First-principles data

| compound | space group | system | functional | remark | result | experimental value |
|---|---|---|---|---|---|---|
| TaNbBi<sub>2</sub> | Pmm2 | -2% equibiaxial strain in (010) | PET-MAD-S 1.6 (machine-learned potential) | without LO-TO splitting | highest Γ-point phonon frequency 236 cm^-1 | - |
| AlGa3O4 | P1 | - | GGA-PBEsol | - | ε(0) 8 | - |
| TaTi<sub>2</sub>Mo<sub>3</sub> | P4/mmm | - | GGA-PBEsol | without LO-TO splitting | highest Γ-point phonon frequency 260 cm^-1 | - |
| BaHOBr | P6<sub>3</sub>mc | - | MS2 | - | theoretical energy band gap 5.1 eV | - |
| CaZnBr<sub>2</sub> | R-3m | - | r²SCAN | - | formation energy per atom -1.5 eV per atom | - |
| CsY<sub>2</sub>TlSe<sub>4</sub> | P-6m2 | - | r²SCAN | - | theoretical energy band gap 2.0 eV | - |
| CaLi2SiSTe3 | Cm | - | r²SCAN | - | theoretical E<sub>g</sub> (direct) 1.358 eV | - |
| Cd3Zn2Se3STe | Cm | +1% uniaxial strain along [010] | rev-vdW-DF2 | - | average volume per atom 28 Å³ per atom | - |
| VRh<sub>2</sub>Ga | P4/mmm | - | r²SCAN | - | theoretical energy band gap 0.0 eV | - |
| W<sub>5</sub>Nb<sub>3</sub> | P-4m2 | - | GGA-PBEsol | - | formation energy per atom 0.2 eV per atom | - |
| InGa<sub>5</sub>Sb<sub>6</sub> | Pmm2 | - | GGA-PBEsol | - | Debye temperature Θ<sub>D</sub> from the average sound velocity 236.4 K | - |
| CsK3AuCl3 | Pm-3m | +3% biaxial strain in the (111) plane, other dimensions held | DFT-LDA | - | total energy per atom referenced to zero strain 6.822 meV per atom; average in-plane stress (σ<sub>xx</sub> + σ<sub>yy</sub>)/2 (tensile > 0) 1.138 GPa | - |
| BaMgPH | P3m1 | - | r²SCAN | - | reciprocal of the direction-averaged inverse hole effective mass 0.645 m_e | - |
| InGaAsBi | P3m1 | - | AM05 | - | minimum optical phonon frequency ω<sub>min</sub> at the Γ point (imaginary modes negative) 34.89 cm^-1 | - |
| ilmenite-type zinc metatitanate | - | - | r²SCAN+rVV10 | - | average volume per atom 10 Å³ per atom | - |
| ZrPbTe | P4/nmm | - | GGA-PBEsol | - | C<sub>33</sub> 174.9 GPa; C<sub>44</sub> 43.28 GPa; Poisson's ratio (Voigt–Reuss–Hill average) 0.267; longitudinal wave speed c<sub>L</sub> in a polycrystal 3.957 km/s; transverse sound velocity v<sub>t</sub> of the polycrystalline aggregate 2.232 km/s; Debye temperature Θ<sub>D</sub> from the average sound velocity 252.8 K | - |
| Au<sub>2</sub>TeS | Cmc2<sub>1</sub> | - | AM05 | doubtful: it relaxed to a cell whose proportions differ from the given one's by over 8% | formation energy per atom 0.2 eV per atom | - |
| TaAlB | Cmcm | - | MACE-MPA-0 (machine-learned potential) | - | average volume per atom 13 Å³ per atom | - |
| BaPbZr<sub>2</sub>O<sub>6</sub> | Imm2 | - | MACE-MPA-0+D3(BJ) (machine-learned potential) | - | G<sub>H</sub> 61.76 GPa; isotropic Young's modulus in the Voigt–Reuss–Hill (VRH) scheme 161.2 GPa; max. Γ phonon freq. (computed cell) 755.3 cm^-1; Poisson's ratio (Voigt–Reuss–Hill average) 0.305; longitudinal wave speed c<sub>L</sub> in a polycrystal 5.615 km/s; transverse sound velocity v<sub>t</sub> of the polycrystalline aggregate 2.972 km/s | - |
| body-centered cubic molybdenum | - | +1.6% (111) biaxial strain, out-of-plane dimension fixed | PET-OMAD-S (machine-learned potential) | - | total energy per atom referenced to zero strain 13.37 meV per atom; average in-plane stress (σ<sub>xx</sub> + σ<sub>yy</sub>)/2 (tensile > 0) 8.441 GPa | - |
| Lu<sub>4</sub>N<sub>3</sub> | I4/mmm | - | SevenNet-0 (machine-learned potential) | - | formation energy per atom -1.6 eV per atom | - |
| MgRuAl | Pmmm | - | PET-OMat-S (machine-learned potential) | - | minimum optical phonon frequency ω<sub>min</sub> at the Γ point (imaginary modes negative) 159.0 cm^-1 | - |
| CuAl2-type In2Cu | I4/mcm | +1.5% shear strain between [001] and [100] | HSE | - | minimum optical phonon frequency ω<sub>min</sub> at the Γ point (imaginary modes negative) 68.36 cm^-1 | - |
| hexagonal gallium(II) sulfide | - | uniaxial [0001] strain of +0.75% | rev-vdW-DF2 | - | average volume per atom 22 Å³ per atom | unstrained GaS (P63/mmc): volume 21.57 Å³/atom (diffraction) |